When Zn0.5Mn0.5Se (alloy, wurtzite, P63mc) is measured, the density is 4.7869 g/cm³ (X-ray density, X-ray diffraction). According to DFT (PBEsol), MnZnSe2 (No. 12) has a lattice parameter along the a axis of 6.560 Å, a lattice constant b of 3.763 Å, a unit cell dimension c of 6.038 Å, a crystal density of 6.202 g/cm^3, an average nearest-neighbor distance of 2.648 Å and a lattice parameter β (conventional cell) of 90.11 °.

Experiment gives NbOCl3 (P42/mnm) a volume of 23.40 Å³/atom (diffraction). According to PET-OMAD-S+D3(BJ) (machine-learned potential), NbOCl3 (No. 136) has a volume per atom of 21 A^3/atom.

Experiment gives Be (70-layer polytype, P63/mmc) a Young's modulus of 303 GPa (polycrystal, hot isostatically pressed, grade I-70H). Experiment gives Be (P63/mmc) a shear modulus of 140 GPa (293 K) and a Poisson's ratio of 0.05 (isotropic). Experiment gives Be (hcp, P63/mmc) a longitudinal speed of sound of 12720 m/s (293 K). At the DFT (PBEsol) level, face-centered cubic Be shows an electronic density of states near the Fermi level (within about 0.2 eV) of 0.090 states/eV per atom, an isotropic shear modulus μ (Hill approximation) of 112.6 GPa, a Hill Young's modulus EH of 258.0 GPa, an energy relative to hcp of 81.43 meV per atom, a Hill-averaged Poisson ratio of 0.146 and an aggregate compressional wave velocity VP of 11.90 km/s.

At the PBEsol+D3 level, Lu3CuS3Te2 (P-62m) (+1.5% biaxial strain in the (10-10) plane) shows a theoretical lowest direct band-gap energy E_dir of 1.467 eV.

According to DFT (PBE), a sheet of WS2 (+1.5% uniaxial strain along a shortest lattice vector) has a theoretical band-gap energy of 0.0 eV.

According to r2SCAN+rVV10, h-BN (No. 194) (pressurized to 2 GPa) (remark: doubtful) has a hole effective mass (harmonic mean over directions) of 0.941 m₀.

According to RPBE, CoAu2Cu (No. 12) (remark: without LO-TO splitting) has a highest optical phonon frequency at Γ of 219 cm^-1.

At the r2SCAN meta-GGA level, YCrO3 (No. 62) (biaxially strained by +1% in the (100) plane) (remark: not the ground state) shows a d_max from Y to its first coordination shell of 2.694 Å and an εzz (z normal to the (100) plane) of -0.885 %.